Calculated properties

Compound; Space group; Theory; Remark; Result; measured
Fe(OH)2Cl·H2O; P1; r2SCAN+rVV10; -; ΔH_f -1.2 eV per atom; -
NbPtB; Pnma; r²SCAN; -; "shear modulus 114.8 GPa; Young's modulus of elasticity 301 GPa"; -
KNaThF6; P-3; r²SCAN; -; volume per atom 15 Å³ per atom; volume = 15.10 Å³/atom (diffraction)
Ba2PuTaO6; Fm-3m; r²SCAN; the magnetic order is undecided; net spin moment 0.5 μB/atom; -
BaMgO2; P4/mmm; r2SCAN+U; -; net spin moment 0.0 μB/atom; -
CsTaSe3; P63mc; GGA-PBE; -; "volumetric mass density 5.59 g/cc; energy relative to competing phases 8 meV/atom; cohesion energy 4.34 eV per atom"; -
Ta2WOs; Fm-3m; GGA-PBE; -; ΔH_f -0.3 eV per atom; -
CsMn4O8; C2/m; r2SCAN+U; the magnetic order is undecided; "maximum local magnetic moment 3.31 μ_B; magnetic polarization J 0.28 T"; -